DFT results

Within DFT (r2SCAN), RbCrVCl6 (P312, No. 149) is found to have a maximum site-projected spin moment of 3.120 Bohr magnetons.
Within r2SCAN+rVV10, ZnMn2TiO6 (R3, No. 146) ((0001)-plane biaxial strain: -1.5%) is found to have a total magnetic moment per atom of 0.2 μ_B/atom.
Within hybrid DFT (HSE06), LiCu2SbSe4 (I-42m, No. 121) is found to have a calculated min. direct gap of 0.710 eV.
Within SCAN, AlB2-type chromium diboride (P6/mmm, No. 191) is found to have a total magnetic moment per atom of 0.7 μ_B/atom.
Within PBEsol+DMFT, Ru5NiSi6 (C2/m) (-2% uniaxial strain along [010]) is found to have a largest long-lived d-shell local moment in the paramagnetic state of 0.138 Bohr magnetons, a max. d-shell μ_inst of 1.401 Bohr magnetons and a quasiparticle mass enhancement of 1.159.
cobalt(II) oxide (F-43m, No. 216) (up-up-down-down spin configuration) was studied in DFT (r2SCAN), where its maximum site-projected spin moment equals 2.318 Bohr magnetons. Measurements on CoO (Fm-3m) find an ordered moment of 3.864 μB (for Co, 100 K, neutron powder diffraction).
Ni3AgCu2Au2 (R3m, No. 160) was studied in DFT (PBEsol), where its a-axis lattice constant equals 4.199 Å, its lattice parameter c equals 20.55 Å, its ρ_calc equals 12.78 g cm⁻³ and its mean NN distance equals 2.496 Å.
Within PET-OMat-S (machine-learned potential), W2RuCu (P4/mmm) is found to have a C44 of 140.0 GPa and a Poisson's ratio (Voigt–Reuss–Hill average) of 0.317.
Within r2SCAN+D3(BJ), TaMo3Se6Te2 (Cm, No. 8) is found to have a density of states within about 0.4 eV of the Fermi energy of 0.312 states/eV per atom.
Within PBEsol+SOC, ordered Ga0.75Al0.25P0.25As0.75 (P3m1, No. 156) ((10-10)-plane biaxial strain: +2%) is found to have a hole effective mass (harmonic mean over directions) of 0.114 mₑ.
Within DFT (PBEsol), Nb3WFe2 (P4/mmm) is found to have a total magnetic moment per atom of 0.3 μ_B/atom.
Within DFT (r2SCAN), TaAlN (P4/nmm, No. 129) is found to have a volume of 13 Å^3/atom.
Within hybrid DFT (HSE06), V4AuAlB2 (P-6m2, No. 187) is found to have an enthalpy of formation of -0.4 eV per atom.
Within DFT (r2SCAN), Pd4CuAgSn2 (P4/nmm) (at 16 GPa) is found to have a volume strain εV of -8.116 %.
cubic Laves phase ZrCo2 ((001) biaxial strain, ε∥ = +1.5%, ε⊥ = 0) was studied in DFT (r2SCAN) (remark: without LO-TO splitting), where its highest-frequency Γ mode without LO–TO splitting equals 281 cm⁻¹.
CdFeC2O6 (R-3, No. 148) (spin polarisation off) was studied in DFT (r2SCAN), where its calculated VBM–CBM gap equals 1.8 eV.
Ir5Sn2 (P4/mmm, No. 123) was studied in mBEEF, where its density of states within about 0.2 eV of the Fermi energy equals 0.997 states/eV per atom.
Within hybrid DFT (HSE06), ordered LiSr0.5Ca0.5MgSiN3 (C2, No. 5) is found to have a calculated min. direct gap of 4.546 eV and a hole effective mass (harmonic mean over directions) of 1.285 mₑ.
Within SevenNet-l3i5 (machine-learned potential), W3AlN4 (Fmm2, No. 42) is found to have a softest optical mode frequency at q = 0 (negative if unstable) of -164.2 cm⁻¹.
Within v2-sregTM, tin ditelluride (Pnnm, No. 58) is found to have a calculated VBM–CBM gap of 0.0 eV.
Within PET-OMAD-S (machine-learned potential), BaPd2AsSb (I4/mmm) is found to have a C44 of 39.51 GPa, a Poisson's ratio (Voigt–Reuss–Hill average) of 0.319, a polycrystalline longitudinal sound velocity of 3.950 km s⁻¹, a transverse acoustic velocity vT in polycrystalline form of 2.038 km s⁻¹ and a Debye temperature ΘD from the average sound velocity of 241.3 K.
Within hybrid DFT (HSE06), Ca2Pt2Zn (Immm, No. 71) is found to have a Debye temperature ΘD from the average sound velocity of 249.2 K.
orthorhombic tridymite (silica) (C2221, No. 20) (uniaxial [100] strain of +2%) was studied in DFT (r2SCAN) (remark: doubtful), where its hole effective mass (harmonic mean over directions) equals 2.208 mₑ.
ZrNi2Zn3 (P6/mmm, No. 191) was studied in vdW-DF2, where its volume equals 16 Å^3/atom.
Ti2NbCu12 (I4/m, No. 87) (under 15 GPa pressure) was studied in DFT (r2SCAN), where its volume equals 12 Å^3/atom.
Within HSE03, ordered Sc2Te0.5Se2.5 (C2, No. 5) is found to have an onset of the high-absorption region (α ≥ 10/μm) of 2.027 eV, a reflectance R at λ = 589 nm of 38.80 %, a real part of the complex refractive index at 589 nm of 4.189, an extinction coefficient k at 589 nm of 0.673, a real part of the complex refractive index at 193 nm of 1.619 and an extinction coefficient k at 193 nm of 1.891.
Zr4FeNiAs2 (Pm) was studied in DFT (r2SCAN), where its enthalpy of formation equals -0.8 eV per atom.
InAl3N2Sb2 (Cmm2) was studied in HSEsol, where its calculated VBM–CBM gap equals 0.0 eV.
Sc5Pt4In (P4/mmm, No. 123) was studied in PET-OMat-S (machine-learned potential), where its enthalpy of formation equals -1.1 eV per atom.
C13H11Br2N2Sb (Cm) (+1.6% biaxial strain in the (001) plane) was studied in hybrid DFT (HSE06), where its electron effective mass equals 3.21 mₑ.
AlB2N3 (C2/m, No. 12) was studied in HSE06@PBE, where its calculated min. direct gap equals 4.432 eV.
Within PBEsol+U, TiGeO4 (Cm) is found to have a volume of 12 Å^3/atom.